First-principles data

FeCoNi$_{3}$ (R3m), at 8 GPa by r2SCAN → lattice constant a 2.447 Å, lattice constant c 30.19 Å, density 9.251 g/cm³, mean distance to the nearest neighbour 2.443 Å, shortest distance from Ni to its first shell of neighbours 2.436 Å, longest distance from Ni to its first shell of neighbours 2.479 Å
Sc$_{4}$CoCu$_{3}$ (P4/mmm), -3.6% biaxial strain in the (001) plane by PBEsol → lattice constant a 3.048 Å, lattice constant c 13.45 Å, density 5.707 g/cm³, mean distance to the nearest neighbour 2.716 Å, shortest distance from Co to its first shell of neighbours 2.652 Å, longest distance from Co to its first shell of neighbours 2.652 Å
Al2Si2TeSe (P2/m) by r²SCAN+rVV10 → lattice constant a 6.735 Å, lattice constant b 3.903 Å, lattice constant c 11.85 Å, density 3.455 g/cm³, mean distance to the nearest neighbour 2.448 Å, β of the conventional cell 102.1 °
Hf$_{4}$BP$_{3}$ (Pm-3m) by r2SCAN → lattice constant a 5.132 Å, density 10.05 g/cm³, mean distance to the nearest neighbour 2.566 Å, shortest distance from P to its first shell of neighbours 2.566 Å, longest distance from P to its first shell of neighbours 2.566 Å
YCu2O4 (I41/a), +1.5% biaxial strain in the (001) plane by r2SCAN → lattice constant a 5.722 Å, lattice constant c 9.487 Å, density 5.986 g/cm³, mean distance to the nearest neighbour 1.959 Å, shortest distance from Cu to its first shell of neighbours 1.889 Å, longest distance from Cu to its first shell of neighbours 1.897 Å
Nb2SSeTe2 (No. 156), P3m1-type order, 0% pairs of dissimilar atoms by r²SCAN+rVV10 → lattice constant a 3.548 Å, lattice constant c 26.75 Å, density 6.288 g/cm³, mean distance to the nearest neighbour 2.626 Å
Ag$_{2}$CdSiS$_{2}$Se$_{2}$ (C2), -1.6% uniaxial strain along [010] by HSE06 → lattice constant a 13.19 Å, lattice constant b 5.599 Å, lattice constant c 5.736 Å, density 5.003 g/cm³, mean distance to the nearest neighbour 2.332 Å, shortest distance from Cd to its first shell of neighbours 2.587 Å
Ta$_{2}$Mn$_{3}$Al (Cmmm), +1.2% biaxial strain in the (001) plane by PBEsol → lattice constant a 4.241 Å, lattice constant b 12.78 Å, lattice constant c 3.004 Å, density 11.29 g/cm³, mean distance to the nearest neighbour 2.577 Å, shortest distance from Al to its first shell of neighbours 2.599 Å
Pb$_{2}$SnS$_{3}$ (Amm2), -1% uniaxial strain along [001] by r²SCAN+rVV10 → lattice constant a 12.59 Å, lattice constant b 4.113 Å, lattice constant c 11.57 Å, density 6.974 g/cm³, mean distance to the nearest neighbour 2.648 Å, shortest distance from Sn to its first shell of neighbours 2.527 Å
Rh$_{8}$Ge (I4/mmm), -1.5% biaxial strain in the (110) plane by r2SCAN → lattice constant a 8.085 Å, lattice constant c 3.760 Å, density 12.11 g/cm³, mean distance to the nearest neighbour 2.634 Å, shortest distance from Ge to its first shell of neighbours 2.620 Å, longest distance from Ge to its first shell of neighbours 2.731 Å
Dy$_{2}$CuGa (P4/mmm) by PBEsol (remark: not the ground state) → lattice constant a 3.452 Å, lattice constant c 7.056 Å, density 9.052 g/cm³, mean distance to the nearest neighbour 2.992 Å, shortest distance from Cu to its first shell of neighbours 2.972 Å, longest distance from Cu to its first shell of neighbours 2.972 Å
BaCaMg$_{4}$As$_{4}$ (Cmmm) by r2SCAN → lattice constant a 6.026 Å, lattice constant b 13.56 Å, lattice constant c 6.017 Å, density 3.878 g/cm³, mean distance to the nearest neighbour 2.825 Å
Pt$_{5}$S$_{8}$Se$_{2}$ (P-3m1), +3% uniaxial strain along [1-100] by HSE06+D3 → lattice constant a 3.639 Å, lattice constant c 25.35 Å, density 8.090 g/cm³, mean distance to the nearest neighbour 2.399 Å, shortest distance from Pt to its first shell of neighbours 2.380 Å, longest distance from Pt to its first shell of neighbours 2.484 Å
Ta$_{5}$VRhNi (P1) by r2SCAN → lattice constant a 4.988 Å, lattice constant b 5.064 Å, lattice constant c 5.080 Å, density 14.46 g/cm³, mean distance to the nearest neighbour 2.582 Å
Ta$_{2}$Co (I4/mcm), -3% uniaxial strain along [110] by r2SCAN → lattice constant a 6.052 Å, lattice constant c 4.995 Å, density 15.29 g/cm³, mean distance to the nearest neighbour 2.560 Å, shortest distance from Co to its first shell of neighbours 2.498 Å, longest distance from Co to its first shell of neighbours 2.626 Å; vs expt.: unstrained Ta2Co (I4/mcm): a = 6.116, c = 4.969 Å (diffraction)
SrPd$_{2}$SnP (I4mm), -2.4% biaxial strain in the (001) plane by r2SCAN → lattice constant a 4.348 Å, lattice constant c 10.72 Å, density 7.380 g/cm³, mean distance to the nearest neighbour 2.657 Å, shortest distance from Sn to its first shell of neighbours 2.661 Å, longest distance from Sn to its first shell of neighbours 2.690 Å